{"formula": "O6Pb2RuZr", "sg": "P4/mmm", "xc": "PBEsol", "cell volume per atom [Å³/atom]": 13}
{"formula": "AlGaIn2O6", "sg": "Cm", "case": "-0.75% (001) biaxial strain", "xc": "MACE-MPA-0 (machine-learned potential)", "cell volume per atom [Å³/atom]": 12}
{"formula": "Ir6Si2Ti", "sg": "P-6", "case": "at 9 GPa", "xc": "PBEsol", "cell volume per atom [Å³/atom]": 14}
{"formula": "MoPt2-type Pt2V", "xc": "MACE-MPA-0 (machine-learned potential)", "cell volume per atom [Å³/atom]": 15, "experiment": "volume 14.39 Å³/atom (diffraction)"}
{"formula": "B7N8Sc", "sg": "Amm2", "xc": "PET-OMAD-S+D3(BJ) (machine-learned potential)", "cell volume per atom [Å³/atom]": 10}
{"formula": "CdGeN2", "sg": "P3m1", "case": "+1% biaxial strain in the (0001) plane", "xc": "PET-OMat-S (machine-learned potential)", "cell volume per atom [Å³/atom]": 14}
{"formula": "HgMgNdRb", "sg": "F-43m", "xc": "MS2", "remark": "not the ground state", "cell volume per atom [Å³/atom]": 34}
{"formula": "GeO4Zr", "sg": "P321", "case": "at 0.5 GPa", "xc": "MACE-MPA-0 (machine-learned potential)", "cell volume per atom [Å³/atom]": 22, "experiment": "GeO4Zr (I41/a) at ambient pressure: volume 10.41 Å³/atom (diffraction)"}
{"formula": "C3Hf2Ti", "sg": "P-3m1", "xc": "PET-OMAD-S (machine-learned potential)", "cell volume per atom [Å³/atom]": 11}
{"formula": "C2SiTaTi2", "sg": "P3m1", "xc": "PBEsol", "cell volume per atom [Å³/atom]": 12}
{"formula": "Na6SiSe", "sg": "P-6m2", "xc": "MACE-MPA-0 (machine-learned potential)", "cell volume per atom [Å³/atom]": 27}
{"formula": "NbSeTe", "sg": "R3m", "xc": "LDA", "cell volume per atom [Å³/atom]": 23}
{"formula": "NbMoPt2", "sg": "Pm", "xc": "r2SCAN", "cell volume per atom [Å³/atom]": 16}
{"formula": "HfO8Si2Sn", "sg": "Pm", "case": "ordering with Pm symmetry, 44% of pairs unlike", "xc": "PBEsol", "cell volume per atom [Å³/atom]": 10}
{"formula": "Cd3S2Se", "sg": "P3m1", "case": "-2% biaxial strain in the (10-10) plane", "xc": "PBEsol", "cell volume per atom [Å³/atom]": 25}
{"formula": "AlAs", "xc": "GFN1-xTB (tight binding)", "cell volume per atom [Å³/atom]": 22, "experiment": "volume 22.67 Å³/atom (diffraction)"}
{"formula": "AlAs3Ga4Sb2", "sg": "Cm", "case": "+0.8% (001) biaxial strain", "xc": "PBE", "cell volume per atom [Å³/atom]": 26}
{"formula": "F7Mn2Na3", "sg": "I4/mmm", "xc": "PBE+U", "cell volume per atom [Å³/atom]": 15}
{"formula": "cubic perovskite O3PbTi", "xc": "LDA", "cell volume per atom [Å³/atom]": 12, "experiment": "O3PbTi (P4mm): volume 12.67 Å³/atom (158 K, diffraction)"}
{"formula": "GeSi11", "sg": "C222", "xc": "PBEsol", "cell volume per atom [Å³/atom]": 15}
{"formula": "AlAuLi2N2", "sg": "Pmn2_1", "xc": "revPBE", "cell volume per atom [Å³/atom]": 12}
{"formula": "GeO8Si3", "sg": "C2", "case": "-0.8% [010] uniaxial strain", "xc": "rigid-ion Morse (force field)", "cell volume per atom [Å³/atom]": 14}
{"formula": "Al3C5Zr3", "sg": "P6_3/mmc", "case": "-3.6% (11-20) biaxial strain", "xc": "PBEsol", "cell volume per atom [Å³/atom]": 11}
{"formula": "GaO4ScZn", "sg": "R3m", "xc": "MACE-MPA-0 (machine-learned potential)", "cell volume per atom [Å³/atom]": 12}
{"formula": "CdHgS6Zr2", "sg": "R32", "case": "+0.8% (0001) biaxial strain", "xc": "PET-OMAD-S (machine-learned potential)", "cell volume per atom [Å³/atom]": 22}
{"formula": "Ga8Se7S", "sg": "Pm", "xc": "rev-vdW-DF2", "cell volume per atom [Å³/atom]": 25}
{"formula": "MgZnO2", "sg": "Pmmn", "case": "+3.6% uniaxial strain along [001]", "xc": "PET-OMAD-S (machine-learned potential)", "cell volume per atom [Å³/atom]": 10}
{"formula": "CuAl2B6", "sg": "C2/m", "case": "-3.6% biaxial strain in the (001) plane", "xc": "PBEsol", "cell volume per atom [Å³/atom]": 8}
{"formula": "ZrTiN2", "sg": "C2/m", "case": "C2/m order", "xc": "PBEsol", "cell volume per atom [Å³/atom]": 11}
{"formula": "B4Rh5", "sg": "P6_3/mmc", "case": "+1.2% (10-10) biaxial strain", "xc": "PET-MAD-S 1.6 (machine-learned potential)", "cell volume per atom [Å³/atom]": 11, "experiment": "unstrained B4Rh5 (P63/mmc): volume 10.72 Å³/atom (diffraction)"}
{"formula": "InAlN2", "sg": "P-6m2", "case": "at 16 GPa", "xc": "PET-MAD-S 1.6 (machine-learned potential)", "cell volume per atom [Å³/atom]": 12}
{"formula": "In", "sg": "Fm-3m", "xc": "PBEsol", "cell volume per atom [Å³/atom]": 26, "experiment": "In (I4/mmm): volume 26.02 Å³/atom (diffraction)"}